We ran DFT (r2SCAN) on Li2Cr2Al2O7 (P-31c) and found that its largest spin moment on one atom is 2.690 μB.

When TaTe4 (P4/mcc) is calculated with vdW-DF-C09, the volume is 28.9 Å³/atom. When TaTe4 (P4cc) is measured, the volume is 28.89 Å³/atom (diffraction).

We ran MACE-MPA-0 (machine-learned potential) on VGa2 (P6422) and found that its energy of formation is -0.13 eV/atom.

We ran DFT-PBEsol on LiFeF3 (P213) and found that its energy of formation is -2.25 eV/atom.

We ran HSE06@PBE on Mg2GeSiN4 (Pc) and found that its calculated smallest direct gap is 4.976 eV.

When ordered Sr0.5Ca0.5S (P4/mmm) is calculated with DFT (r2SCAN), the elastic constant C13 is 21.04 GPa, the elastic constant C33 is 127.1 GPa, the elastic constant C44 is 30.99 GPa, the Poisson's ratio (Hill average) is 0.222, the longitudinal speed of sound in a polycrystal is 5.862 km/s and the transverse speed of sound in a polycrystal is 3.503 km/s.

We ran PBE+U on CdFeZnF6 (Cc) and found that its net moment is 0.44 μB/atom.

When VMo3P4 (Pmm2) is calculated with DFT-PBE, the density of states within about 0.2 eV of the Fermi level is 0.554 states/eV per atom.

We ran PET-MAD-S 1.6 (machine-learned potential) on Ta5NbC6 (Pmmm) and found that its shear modulus (Hill average) is 137.4 GPa and its Young's modulus (Hill average) is 348.5 GPa.

We ran DFT-PBE on InSn (P63/mmc) and found that its volume is 30.2 Å³/atom.

When CuGa (P4/mmm) is calculated with PBEsol+D3(BJ), the calculated band gap is 0.00 eV.

When CaAl2Ge2 (P-3m1) (uniaxial strain ∥ [0001]: +0.8%) is calculated with DFT-PBE, the volume is 22.0 Å³/atom. In experiments on unstrained CaAl2Ge2 (P-3m1), the volume is 21.68 Å³/atom (293 K, diffraction).

When ordered Ga0.5Al0.5Sb (P3m1) is calculated with DFT-PBEsol (remark: without LO-TO splitting), the top optical phonon is 315 cm-1.

When a two-dimensional crystal of ZnAl2Te4 is calculated with HSEsol (remark: doubtful: this k-mesh is coarse for a metal), the work function is 3.51 eV.

We ran DFT-PBE on Sr2HfSnO6 (I4/m) (remark: doubtful) and found that its hole mass (harmonic mean over directions) is 2.100 m_e.

When TiCo (P4/nmm) is calculated with DFT-PBEsol, the density of states within about 0.2 eV of the Fermi level is 1.172 states/eV per atom and the mean Fermi velocity is 2.636 10⁵ m/s.

We ran DFT (r2SCAN) on ZrTi2MoN4 (R3m) (shear strain of +2.25% between the [0001] and [1-100] directions) and found that its density of states within about 0.2 eV of the Fermi level is 0.446 states/eV per atom.

When SnCdO2 (P21/m) is calculated with PBEsol+D3(BJ), the calculated smallest direct gap is 0.983 eV.

We ran DFT-PBEsol on SnNb2O6 (R3) and found that its mean electron mass is 4.58 m_e.

We ran Stillinger-Weber (force field) on ordered CdS0.5Se0.5 (P3m1) (+2.4% (10-10) biaxial strain, out-of-plane dimension fixed) and found that its energy relative to the unstrained cell is 12.68 meV/atom and its mean in-plane stress, positive in tension is 3.096 GPa.

We ran RPBE on ZrMoN2 (P-6m2) (shear strain of +4.5% between the [1-100] and [11-20] directions) and found that its density of states within about 0.2 eV of the Fermi level is 0.523 states/eV per atom.

We ran DFT (LDA) on La2O3 (P6/mmm) (under biaxial strain of +2% in the (0001) plane) and found that its mean electronic relative permittivity is 3.679 and its long-wavelength refractive index (mean over directions) is 1.918. Experiment gives unstrained La2O3 (P-3m1) an electronic permittivity of 4 (refractive index squared) and a refractive index of 2.03 (at 589 nm).

We ran DFT-PBEsol on cubic ZnTe (under biaxial strain of +0.75% in the (001) plane) (remark: without LO-TO splitting) and found that its top optical phonon is 180 cm-1. Experiment gives unstrained ZnTe (F-43m) a highest zone-centre phonon of 176.8 cm⁻¹ (inelastic neutron scattering at room temperature).

When CoNiCuAl (P4mm) is calculated with EAM (force field) (remark: doubtful: it relaxed to a cell whose proportions differ from the given one's by over 8%; without LO-TO splitting), the top optical phonon is 289 cm-1.